Calculated properties

Q: What does r²SCAN+SOC give for BaSr2Hg4 in Immm, #71 (remark: doubtful: it includes the strain energy of another functional's geometry)?
A: The E_f is -0.64 eV per atom.

Q: What does HSE12 give for CuWSe4 in P2/c, #13?
A: The theoretical band-gap energy is 0.00 eV.

Q: What does r²SCAN give for CaLaPt2Ni6B2 in P6/mmm, #191 (under biaxial strain of -1% in the (0001) plane)?
A: The εzz (z normal to the (0001) plane) is 0.669 %.

Experiment gives unstrained Gd2CuO4 (I4/mmm) a band gap of 1.41 eV (powder, diffuse reflectance).
Task: estimate the r²SCAN result for Gd2CuO4 in I4/mmm, #139 (-1.6% uniaxial strain parallel to [100]).
Answer: theoretical band-gap energy 0.00 eV

Q: What does HISS give for TiTaCo3Ag in R3m, #160?
A: The DOS near EF (about ±0.2 eV) is 0.364 states/eV per atom, the spin polarization near the Fermi level is 36.93 % and the maximum atom-resolved spin moment is 2.019 μ_B.

Task: estimate the WC result for PdAuP2 in P-3m1, #164 (under an applied pressure of 2 GPa).
Answer: theoretical band-gap energy 0.00 eV

Q: What does GGA-PBEsol give for Mn3Pb in P63/mmc, #194 (under an applied pressure of 2 GPa)?
A: The bulk elastic modulus is 144 GPa.

Q: What does MACE-MPA-0 (machine-learned potential) give for Y4V3GaO12 in P-1?
A: The isotropic shear modulus μ (Hill approximation) is 68.58 GPa, the isotropic Young's modulus in the Voigt–Reuss–Hill (VRH) scheme is 181.9 GPa, the Poisson's ratio from the Hill-averaged bulk and shear moduli is 0.327, the vL (polycrystal) is 6.968 km s⁻¹, the transverse sound velocity vt of the polycrystalline aggregate is 3.536 km s⁻¹ and the Debye temperature ΘD from the average sound velocity is 520.4 K.

Q: What does HSE06 give for SrCu3Ge4O12 in Im-3 (remark: doubtful: it includes the strain energy of another functional's geometry)?
A: The E_f is -1.57 eV per atom.

Task: estimate the r²SCAN+rVV10+SOC result for C7H5IO2 in P21, #4 (under an applied pressure of 3 GPa) (remark: doubtful).
Answer: average electron effective mass 2.05 mₑ

Q: What does r²SCAN give for Mg2SiS4 in P-3m1, #164?
A: The cell volume per atom is 19.9 Å³/atom.

Q: What does HSE06 give for Ta4Mo2C3 in P3m1, #156?
A: The E_f is -0.57 eV per atom.